{"compound": "TiCu2Al", "space_group": "Fm-3m", "method": "optB88-vdW", "volume [Å3/atom]": 14, "experiment": "volume 13.66 Å³/atom (diffraction)"}
{"compound": "LaSc2Ga2", "space_group": "I4/mmm", "method": "LAK", "remark": "doubtful: it includes the strain energy of another functional's geometry", "formation energy per atom [eV atom⁻¹]": -0.6}
{"compound": "TaNbTi2C2", "space_group": "P3m1", "method": "LDA+SOC", "remark": "doubtful: it includes the strain energy of another functional's geometry", "formation energy per atom [eV atom⁻¹]": -0.6}
{"compound": "Bi3S3Se2", "space_group": "I4/mmm", "method": "DFT-LDA", "remark": "doubtful: it relaxed to a cell whose proportions differ from the given one's by over 8%", "volume [Å3/atom]": 24}